Computed values

At the RPBE+D3(BJ) level, a two-dimensional (2D) nanosheet of kawazulite (Bi2SeTe2) (N = 2 layers) shows a calculated band gap of 0.67 eV. As measured, bulk Bi2SeTe2 (kawazulite, rhombohedral tetradymite-type, R-3m) has a band gap of 0.3 eV (single crystal, 295 K, infrared reflectance with Kramers-Kronig analysis). At the PBEsol level, the (110) surface plane of FeB (iron monoboride) (space group I4_1/amd) (5.1-Å-thick slab) shows an average nearest-neighbor distance of 1.918 Å, a slab thickness between the outermost nuclei of 4.072 Å and a separation of the closest pair of atoms of 1.766 Å. According to LDA, a neutral vacancy on the indium sublattice in a sheet of InTe (indium monotelluride) (36-atom simulation cell) has a calculated widest DOS gap near the Fermi level EF of 0.912 eV and a calculated gap between the highest occupied and lowest unoccupied levels of 0.000 eV. At the r²SCAN+D4 level, a neutral Se-on-Sb antisite in rhombohedral Sb2Se3 (space group R-3m) (35-atom cell, Se-rich) (remark: doubtful: it includes the strain energy of another functional's geometry) shows an E_form of 1.28 eV. According to HSE06, Pb3SSeTe (space group I4mm) has a calculated band gap of 0.63 eV. At the PBE level, the (110) surface plane of SnSe2 (tin(IV) selenide) (space group I-42d) (8.9-Å-thick slab) shows a VBM depth below vacuum of 6.12 eV. According to LDA, a neutral vacancy on the tungsten sublattice in WMoTe4 (space group Pmma) (24-atom simulation cell, with respect to the elemental phases) (remark: doubtful: it includes the strain energy of another functional's geometry) has an E_form of 2.81 eV. According to MACE-MPA-0 (machine-learned potential), CdSnSi2O7 (space group C2) has a volume of 12.4 Å^3/atom.